At the PBE level, L12 AuAg3 (space group Pm-3m, no. 221) shows a mean density of states in a window of roughly ±0.2 eV centred on EF of 0.275 states/eV per atom.
According to PET-MAD-S 1.6 (machine-learned potential), a Sc3In2AlN6(100) slab (space group C2/m, no. 12) (t_film = 9.5 Å) has an E_surf of 2.20 J m⁻².
At the HSE06 level, a rutile titanium(IV) oxide(100) slab (t_film = 11.5 Å) shows a calculated band-gap energy of 3.66 eV. Experiment gives bulk TiO2 (rutile, P42/mnm) a band gap of 3.0 eV (direct).
At the MACE-MPA-0+D3(BJ) (machine-learned potential) level, a chalcopyrite lithium indium ditelluride(110) slab (t_film = 9.2 Å) shows an E_surf of 0.44 J m⁻².
At the PBEsol level, the (110) surface of MgLuYAl (space group F-43m) (7.6 Å film) shows an E_surf of 1.19 J m⁻².
At the LAK level, a neutral Si monovacancy (site 4 of 5) in Si5C (space group P-6m2, no. 187) (simulation box of 36 atoms) shows a mean density of states in a window of roughly ±0.4 eV centred on EF of 0.170 states/eV per atom.
According to r2SCAN, a CsCl-type caesium hydride(110) slab (space group Pm-3m, no. 221) (t_film = 21.8 Å) has a calculated band-gap energy of 2.62 eV. When CsH (Fm-3m) is measured, the band gap is 4.4 eV (at zero pressure).
According to revPBE, the (11-20) surface of CdHgSe2 (space group P3m1) (4.3 Å film) has a calculated band-gap energy of 2.13 eV.
According to r2SCAN, a MoGeO4(010) slab (space group Cmmm, no. 65) (t_film = 6.7 Å) (remark: not the ground state) has a magnetization M of 0.32 Bohr magnetons per atom.
According to HSE06@PBE, an ultrathin sheet of ordered GaTe0.5Se0.5 (space group R3m, no. 160) (N = 2 layers) has a calculated band-gap energy of 1.61 eV. As measured, GaTe0.5Se0.5 (alloy, monoclinic, C2/m) has a band gap of 1.8 eV (nanostructure, photoluminescence).
According to r2SCAN, a NbSiC2(11-20) slab (space group R3m, no. 160) (t_film = 8.0 Å) has an E_surf of 1.81 J m⁻².
At the PBEsol level, a C54 titanium disilicide(010) slab (t_film = 10.2 Å) shows an electron work function of 4.84 eV. Experiment gives TiSi2 (Fddd) a work function of 4 eV.
At the PBE level, Co-site Ga in CoNiSi4 (space group R-3m, no. 166) (site fraction 1/4) (remark: doubtful: it includes the strain energy of another functional's geometry) shows a substitution energy of 3.52 eV.
At the r2SCAN level, a wurtzite indium mononitride(11-20) slab (t_film = 9.0 Å) shows an ionisation energy of 5.44 eV.
At the PBEsol level, ordered Ga0.5Al0.5N (space group P3m1, no. 156) shows a calculated maximum bandgap in the neighbourhood of the Fermi energy of 2.709 eV and a calculated electronic gap between occupied and empty levels of 2.709 eV.
At the PBEsol level, a (10-10) surface slab of Sr2MgH6 (slab thickness of about 9 Å, indexed in the ordered cell, H atoms nearest the surface replaced with Br) shows an EA of 2.46 eV.
At the HSE06@PBE level, an ordered In0.5Ga0.5N(100) slab (space group Pmn2_1, no. 31) (t_film = 5.1 Å) shows an ionisation energy of 6.14 eV.
According to PBEsol, an AgRu(11-20) slab (space group P-6m2, no. 187) (t_film = 6.7 Å) has a mean density of states in a window of roughly ±0.2 eV centred on EF of 1.006 states/eV per atom.
According to PBEsol, a neutral O monovacancy (next to 3 Al) in MgInAlO4 (space group R3m, no. 160) (simulation box of 28 atoms) has an average nearest-neighbor outward relaxation at the defect site of -0.013 Å and a maximum change in position of a host atom of 0.067 Å.
According to PW91, an InAl2Sb3(11-20) slab (space group P3m1, no. 156) (t_film = 4.4 Å) has an EA of 3.49 eV.
According to r2SCAN, InGa2As2Sb (space group Cm, no. 8) (at a (001) biaxial strain of -1%, indices referred to the ordered structure's axes) has a calculated electronic gap between occupied and empty levels of 0.016 eV.
At the r2SCAN+rVV10 level, ordered Hf0.6Ti0.4N (space group Immm, no. 71) shows a mean density of states in a window of roughly ±0.4 eV centred on EF of 0.388 states/eV per atom.
According to SCAN, an ultrathin sheet of 3R-moly disulfide (space group R3m, no. 160) (N = 2 layers) has an electron band mass of 0.46 m_e.
At the PBE level, Ba2SnRuO6 (space group P4/mmm, no. 123) shows a calculated band-gap energy of 0.00 eV.
At the rVV10 level, a sheet of FePTe3 (space group C2/m) (1 layer) shows a mean distance to the closest neighbouring atom of 2.521 Å, a height difference Δz between the highest and lowest atoms of 3.076 Å and a cell parameter a of 6.742 Å.
At the revPBE level, the (110) surface of zinc-blende CdTe (space group F-43m) (9.3 Å film) shows an EA of 3.59 eV. In the lab, CdTe (F-43m) shows an electron affinity of 4.28 eV.
At the LDA level, a (100) surface slab of sodium zinc antimonide (thickness ≈ 9 Å) shows an EA of 3.62 eV.
According to SevenNet-0 (machine-learned potential), ScGa2PO7 (space group Cm, no. 8) has a volume per atom of 12.2 Å³ per atom.
At the PBEsol level, a barium silicide(11-20) slab (space group P6/mmm, no. 191) (t_film = 12.3 Å) shows a mean distance to the closest neighbouring atom of 2.714 Å, a distance between the top and bottom atomic planes of the slab of 10.74 Å and a smallest interatomic separation of 2.350 Å.
At the r2SCAN+rVV10 level, an ultrathin sheet of BiInSb2Te6 (space group Cm, no. 8) (1-layer-thick film) shows a calculated band-gap energy of 0.47 eV.
At the LDA level, an ordered PbSe0.5Te0.5(11-20) slab (space group R-3m, no. 166) (t_film = 8.8 Å) shows a mean distance to the closest neighbouring atom of 2.874 Å, a distance between the top and bottom atomic planes of the slab of 6.782 Å and a smallest interatomic separation of 2.828 Å.
At the MS2 level, a Ga2Al2GeO8(001) slab (space group C2/m, no. 12) (t_film = 22.9 Å) shows an ionisation energy of 6.93 eV.